Computed values

Task: estimate the PET-MAD-S 1.6 (machine-learned potential) result for AlF3 [R-3m].
Answer: volume per atom 12 Å3/atom
Experiment gives AlF3 (R-3c) a volume of 10.92 Å³/atom (diffraction).

Task: estimate the DFT (r2SCAN) result for ordered Sn0.5Si0.5C [P63mc, #186] (remark: doubtful: it includes the strain energy of another functional's geometry).
Answer: formation energy per atom 0.3 eV per atom

Task: estimate the MACE-MPA-0+D3(BJ) (machine-learned potential) result for BiSbSe2Te [C2/m, #12].
Answer: lowest optical-branch frequency at the BZ center (negative for an imaginary mode) 42.27 cm^-1

Q: What does DFT-PBEsol give for the (1 0 0) facet of TaW2 [Fmmm, #69] (8.0 Å thick film) (remark: doubtful: the cells may differ in a second way, such as a distortion that only some of them made, so their differences needn't come from the stated change)?
A: The vacuum work function is 4.2 eV.

Q: What does rigid-ion Morse (force field) give for ordered Si0.25Ge0.75O2 [Immm, #71]?
A: The volume per atom is 9 Å3/atom.

Q: What does revPBE give for Ga7AsSb6 [Cm, #8] (remark: doubtful)?
A: The electronic density of states near the Fermi level (within about 0.4 eV) is 0.028 states/eV per atom.

Task: estimate the DFT-PBE result for Sn4S3O5 [P1, #1].
Answer: excess enthalpy over a mechanical mixture of Pbcn SnO2 and Pbcn SnS2 163.8 meV atom⁻¹

Task: estimate the PBE+D3(BJ) result for a sheet of MoSSe [Imm2, #44] (layer count 1).
Answer: cleavage energy Ecl 0.5 J m-2

Task: estimate the PBE+D3(BJ) result for a N(S) center (site 3 of 3) in TaWS3Te [P3m1, #156] (doped with 8.33% nitrogen).
Answer: electronic density of states near the Fermi level (within about 0.4 eV) 0.403 states/eV per atom

Q: What does DFT-PBEsol give for the (100) surface of Al3Sn [I4/mmm] (8.5 Å film)?
A: The electronic density of states near the Fermi level (within about 0.2 eV) is 0.503 states/eV per atom.

Q: What does PBEsol+D3 give for a Si(Ga) center in In3GaTeSe3 [P3m1, #156] (substituted fraction x = 1/4) (remark: doubtful)?
A: The net spin magnetization integrated over the cell is 0.333 μ_B and the maximum spin magnetic moment on a single atom is 0.058 μ_B.

Q: What does optB86b-vdW give for a sheet of BiSbTe3 [R3m, #160] (layer count 1)?
A: The computed band gap is 0.8 eV.

Q: What does DFT-PBEsol give for a neutral P vacancy (site 3 of 8) in GaAl7P8 [R3m] (48-atom cell) (remark: doubtful: the moment doesn't fit the electron count, so bands are partly filled on this k-mesh)?
A: The net spin magnetization integrated over the cell is 0.506 μ_B and the maximum spin magnetic moment on a single atom is 0.059 μ_B.

Task: estimate the DFT (r2SCAN) result for a neutral As(i) center in Nb2CAs MAX phase (32-atom supercell, referenced to the pure elements).
Answer: formation energy 6.6 eV

Task: estimate the DFT-PBEsol result for the (1 1 0) facet of cubic HgTe [F-43m, #216] (11.5 Å thick film).
Answer: VBM depth below vacuum 4.8 eV
As measured, HgTe (F-43m) has an ionisation energy of 5.5 eV (photoelectric threshold).

Task: estimate the DFT-PBE result for a Bi(Ge) center (site 2 of 7) in ordered Si0.5Ge0.5 [Cm, #8] (substituted fraction x = 1/21).
Answer: energy of substitution 1.5 eV

Task: estimate the EAM (force field) result for Ta2WMo2 [Cm, #8].
Answer: volume per atom 17 Å3/atom

Q: What does DFT-PBEsol give for the (0 1 0) facet of Sr2Ge [Pnma, #62] (7.7 Å thick film)?
A: The specific surface energy is 0.7 J m-2.

Q: What does DFT (r2SCAN) give for the (0 0 1) facet of cotunnite-type SrH2 (7.2 Å thick film)?
A: The conduction band minimum below the vacuum level is 1.1 eV.

Q: What does DFT-PBEsol give for In5Al3P2Sb6 [Pm, #6]?
A: The highest Γ-point phonon frequency of the simulation cell is 382.9 cm^-1.

Task: estimate the optB88-vdW result for a sheet of 3R-WS2 [R3m] (2 layers) (remark: doubtful).
Answer: conduction band minimum below the vacuum level 4.1 eV

Q: What does vdW-DF-cx give for Sr4PdPb [Pmn21, #31]?
A: The electronic density of states near the Fermi level (within about 0.4 eV) is 0.556 states/eV per atom.

Q: What does DFT-PBE give for a Bi(Co) center in CoNi2S4 [I41/amd, #141] (substituted fraction x = 1/4)?
A: The electronic density of states near the Fermi level (within about 0.4 eV) is 0.627 states/eV per atom, the spin polarization P close to the Fermi level is -1.60 %, the net spin magnetization integrated over the cell is 0.632 μ_B and the maximum spin magnetic moment on a single atom is 0.610 μ_B.

Task: estimate the DFT (r2SCAN) result for La2B4O8BrCl [P1].
Answer: average Br nearest-neighbor distance 2.905 Å